Simulation summary

Ba2O3H3I (space group P-62m) / r²SCAN / electronic permittivity 3.35
Sc6Ca2SrO12 (space group P-3) / HSE / electronic permittivity 3.90 / lowest optical vibration at Γ -56 cm⁻¹ / highest vibration at Γ, with the longitudinal shift 685 cm⁻¹
BiRbCs2F6 (space group Fm-3m) / r²SCAN / electronic permittivity 2.26 / lowest optical vibration at Γ -77 cm⁻¹ / highest vibration at Γ, with the longitudinal shift 469 cm⁻¹
BiTeO3F (space group P21/c) / r²SCAN / electronic permittivity 4.64
KLuS2 (potassium lutetium sulfide) (space group R-3m) / r²SCAN / electronic permittivity 4.53 / lowest optical vibration 101 cm⁻¹ / top vibration frequency 303 cm⁻¹
Rb2HfI4Br2 (space group I4/mmm) / r²SCAN / electronic permittivity 3.56 / lowest optical vibration at Γ -25 cm⁻¹ / highest vibration at Γ, with the longitudinal shift 227 cm⁻¹
Na2CaSiO4 (sodium calcium orthosilicate) (space group I-4) / r²SCAN / electronic permittivity 2.52 / lowest optical vibration at Γ 147 cm⁻¹ / highest vibration at Γ, with the longitudinal shift 947 cm⁻¹
Rb6HgSe4 (space group P63mc) / r²SCAN / electronic permittivity 3.89
LuRb2CsF6 (space group P21/c) / r²SCAN / electronic permittivity 2.05 / lowest optical vibration at Γ 22 cm⁻¹ / highest vibration at Γ, with the longitudinal shift 472 cm⁻¹
TiLuO3Cl (space group C2/m) / r²SCAN / electronic permittivity 4.37 / lowest optical vibration at Γ 83 cm⁻¹ / highest vibration at Γ, with the longitudinal shift 814 cm⁻¹ / least principal static permittivity 11.50
Bi2ZnPdO6 (space group C2/c) / r²SCAN / electronic permittivity 8.47 / lowest optical vibration at Γ 58 cm⁻¹ / highest vibration at Γ, with the longitudinal shift 627 cm⁻¹ / mean frequency of the polar vibrations 91 cm⁻¹
Hf3HF11 (space group P1) / r²SCAN / electronic permittivity 2.81 / lowest optical vibration 78 cm⁻¹ / highest vibration at Γ, with the longitudinal shift 1452 cm⁻¹ / largest principal refractive index 1.75 / largest principal Born charge of Hf 5.97 e
ZrCuCsS3 (space group Cmcm) / r²SCAN / electronic permittivity 6.88 / lowest optical vibration at Γ 47 cm⁻¹ / highest vibration at Γ, with the longitudinal shift 341 cm⁻¹ / mean frequency of the polar vibrations 77 cm⁻¹
KNaNb2O6 (potassium sodium niobate) (space group R3) / r²SCAN / electronic permittivity 4.92 [experimental value: KNaNb2O6 (alloy, Amm2): electronic permittivity 4.8 (99% dense, 295 K, oscillator fit to infrared reflectivity and THz spectra)]
PdP4S5 (space group Pbca) / r²SCAN / electronic permittivity 6.44
NbOF3 (niobium oxytrifluoride) (space group Cm) / r²SCAN / electronic permittivity 3.06
B2SO6 (space group C2) / r²SCAN / electronic permittivity 2.88
Be2NaKF6 (space group P-1) / r²SCAN / electronic permittivity 1.74
PaYPoO6 (space group Cmcm) / r²SCAN / electronic permittivity 5.79 / lowest optical vibration at Γ 53 cm⁻¹ / highest vibration at Γ, with the longitudinal shift 650 cm⁻¹
Ba(N3)2 (space group C2/m) / HSE / electronic permittivity 2.63 / lowest optical vibration at Γ 111 cm⁻¹ / highest vibration at Γ, with the longitudinal shift 2315 cm⁻¹
Ca2Li3Cl7 (space group P-1) / r²SCAN / electronic permittivity 2.71
RbCl3 (space group R-3m) / r²SCAN / electronic permittivity 3.28
BiAsTe2S (space group P3m1) / r²SCAN / electronic permittivity 22.30
Na2ZrO6H6 (space group P-3) / r²SCAN / electronic permittivity 2.65